Simulation summary

Ge3Sb4 (space group P63/m) by HSE03 -> calculated band gap 0.0 eV
AgNi2Sn (space group Fm-3m) by GGA-PBE -> density of states within about 0.2 eV of the Fermi level 0.582 states/eV per atom, mean Fermi velocity 6.055 10⁵ m/s
GaInSb2Te6, sheet by GGA-PBEsol (remark: doubtful) -> electron affinity 4.7 eV
Co7Ir3 (space group P3m1), external pressure of 10 GPa by GGA-PBEsol (remark: doubtful: the cell isn't fully relaxed) -> volume 11 Å³ per atom
FeLa2O6Sc (space group P4/mmm) by TPSS -> net moment 0.2 μB per atom
CaCo2Ge2 (space group I4/mmm) by GGA-PBEsol -> density of states within about 0.2 eV of the Fermi level 0.450 states/eV per atom, Drude plasma energy (mean over directions) 3.768 eV, Drude plasma energy (in the basal plane) 3.327 eV, Drude plasma energy (along c) 4.522 eV, resistivity times mean free path, ρλ (mean over directions) 16.68 10⁻¹⁶ Ω m², resistivity times mean free path, ρλ (in the basal plane) 19.17 10⁻¹⁶ Ω m²
TiTaRu2 (space group P4/mmm), +3% shear strain between [100] and [001] by GGA-PBE -> density of states within about 0.2 eV of the Fermi level 0.774 states/eV per atom, mean Fermi velocity 3.255 10⁵ m/s, energy relative to the unstrained cell 3.764 meV/atom, shear stress 2.646 GPa
GaIn5N6 (space group Pmm2) by MACE-MPA-0 (machine-learned potential) -> bulk modulus 119 GPa
InN3ScY (space group Imm2) by HSE03 -> calculated band gap 2.1 eV
MoSe2Te2W (space group P-6m2) by SevenNet-0+D3(BJ) (machine-learned potential) -> lowest optical phonon at the zone centre (negative if imaginary) 17.55 cm⁻¹
AsCuTe (space group Pnma) by r²SCAN -> density 5.953 g/cm³, mean distance to the nearest neighbour 2.411 Å, lattice constant a 12.35 Å, lattice constant b 4.196 Å, lattice constant c 5.730 Å, mean distance from the Te site to its 4 nearest neighbours 2.567 Å
HfTi2 (space group C2/m), ε = +2.4% along [001], all other strain components zero by PET-OMat-S (machine-learned potential) -> energy relative to the unstrained cell 5.332 meV/atom, uniaxial stress, positive in tension 3.670 GPa
Heusler GeMnNi2, external pressure of 2.5 GPa by SCAN -> density of states within about 0.2 eV of the Fermi level 0.529 states/eV per atom, mean Fermi velocity 5.146 10⁵ m/s, spin polarisation near the Fermi level -18.76 %, largest spin moment on one atom 3.771 μB
Mg2Cd3SeTe4 (space group Cm) by PBE0@PBE -> calculated smallest direct gap 2.497 eV
CuAu-ordered Ga2AsSb (space group P-4m2), -1% uniaxial strain along [001] by PW91 -> volume 27 Å³ per atom
BiVO4 (space group I-4m2), at 5 GPa by SevenNet-l3i5 (machine-learned potential) -> volume 14 Å³ per atom [experiment: BiVO4 (Pbcn) at ambient pressure: volume = 13.51 Å³/atom (diffraction)]
LiBiO2 (space group P4mm), +4.5% biaxial strain in the (100) plane, other dimensions held by MACE-MPA-0+D3(BJ) (machine-learned potential) -> energy relative to the unstrained cell 15.00 meV/atom, mean in-plane stress, positive in tension 3.448 GPa
fcc copper by GGA-PBE -> density of states within about 0.2 eV of the Fermi level 0.301 states/eV per atom, mean Fermi velocity 11.08 10⁵ m/s, shear modulus (Hill average) 48.19 GPa, Young's modulus (Hill average) 129.2 GPa, elastic constant C11 168.5 GPa, elastic constant C12 118.6 GPa [experiment: shear modulus = 47 GPa (298 K), Young's modulus = 124 GPa (wire), C11 = 168.4 GPa (cubic, single crystal, 298 K), C12 = 121 GPa (fcc, single crystal)]
GeO4Si (space group I-4) by PBE0 -> calculated band gap 7.2 eV
AgAsBa (space group P63/mmc), biaxial ε_∥ = -3%, (10-10) plane by r²SCAN -> calculated band gap 0.3 eV
L12 Ni3Pt (space group Pm-3m) by GGA-PBEsol -> elastic Debye temperature 412.0 K
As2B3P (space group Imm2), biaxial ε_∥ = +1.6%, (100) plane by GGA-PBEsol (remark: without LO-TO splitting) -> top optical phonon 742 cm⁻¹
N8SiZr5 (space group R-3m) by GGA-PBE (remark: doubtful) -> hole mass (harmonic mean over directions) 0.598 m_e
LiNaNb2O6 (space group R3) by r²SCAN -> mean electron mass 1.37 electron masses